Computed values

DD-RSH-CAM with spin-orbit coupling run on ThOSe (P4/nmm), on the r2SCAN structure finished: theoretical min. direct gap = 1.53 eV; vs experiment: band gap = 1.65 eV (single crystal, single-crystal optical absorption)
vdW-DF-cx run on spinel Tm₂CdS₄ (remark: 4f levels left out) finished: theoretical min. direct gap = 1.08 eV; vs experiment: optical gap = 2.4 eV (spinel, approximate, optical absorption)
an optimally tuned hybrid run on CsSmGeSe₄ (P2₁2₁2₁), on the r2SCAN+rVV10 structure (remark: 4f levels left out) finished: theoretical min. direct gap = 3.30 eV; vs experiment: band gap = 2.2 eV (orthorhombic)
HSE06+D3 run on calomel (HgCl) finished: theoretical min. direct gap = 4.07 eV